Se on the S site (SeS) in Cd4HgSTe4 (R3m) (site fraction 1/4) was studied in HSE06, where its calculated widest DOS gap near the Fermi level E_F equals 0.744 eV and its calculated highest occupied to lowest unoccupied eigenvalue gap equals 0.744 eV.
As on the Se site (AsSe) (site 2 of 4) in MgCd5Se6 (R3) (site fraction 1/12) was studied in HSE06, where its calculated widest DOS gap near the Fermi level E_F equals 1.465 eV and its calculated highest occupied to lowest unoccupied eigenvalue gap equals 0.000 eV.
Ge on the Sn site (GeSn) in BeSnPAs (I212121) (site fraction 1/8) was studied in DD-PBE0, where its calculated widest DOS gap near the Fermi level E_F equals 1.186 eV and its calculated highest occupied to lowest unoccupied eigenvalue gap equals 1.186 eV.
Within HSE06, a neutral vacant Lu site (VLu) (site 1 of 4) in Ca3Lu4O9 (R3) (32 atoms/cell) is found to have a calculated widest DOS gap near the Fermi level E_F of 4.556 eV, a calculated highest occupied to lowest unoccupied eigenvalue gap of 0.189 eV, a M_tot per cell of 3 μB and a highest spin magnetic moment among all atomic sites of 0.597 μB.
Within PBEsol, MgCdHgTe3 (Cm) is found to have a calculated widest DOS gap near the Fermi level E_F of 0.670 eV and a calculated highest occupied to lowest unoccupied eigenvalue gap of 0.670 eV.
Te on the Br site (TeBr) (site 1 of 2) in SbBrCl3 (P1) (site fraction 1/6) was studied in HSE06+D3(BJ) (remark: doubtful), where its calculated widest DOS gap near the Fermi level E_F equals 1.770 eV.
In3Al3As4Sb2 (P2) was studied in HSE06, where its calculated widest DOS gap near the Fermi level E_F equals 1.182 eV and its calculated highest occupied to lowest unoccupied eigenvalue gap equals 1.182 eV.
Within HSE06, a neutral vacant Al site (VAl) (site 2 of 5) in Al5As2Sb3 (Cm) (70 atoms/cell) is found to have a calculated widest DOS gap near the Fermi level E_F of 1.470 eV and a calculated highest occupied to lowest unoccupied eigenvalue gap of 0.000 eV.
Within DD-RSH-CAM, ScZnRhO4 (Imma) is found to have a calculated widest DOS gap near the Fermi level E_F of 4.062 eV and a calculated highest occupied to lowest unoccupied eigenvalue gap of 4.062 eV.
Within PBEsol0, Ag3AuS2 (C2/c) is found to have a calculated widest DOS gap near the Fermi level E_F of 2.158 eV and a calculated highest occupied to lowest unoccupied eigenvalue gap of 2.158 eV.
Within WC, Fe on the Co site (FeCo) in LaCoN3 (C2/m) (12.5% Fe doping) is found to have a calculated widest DOS gap near the Fermi level E_F of 0.335 eV and a calculated highest occupied to lowest unoccupied eigenvalue gap of 0.335 eV.
rhombohedral Al4C3 was studied in HSE06, where its calculated widest DOS gap near the Fermi level E_F equals 2.176 eV and its calculated highest occupied to lowest unoccupied eigenvalue gap equals 2.176 eV. Measurements on Al4C3 (R-3m) find a band gap of 2.3 eV (single crystal, optical absorption).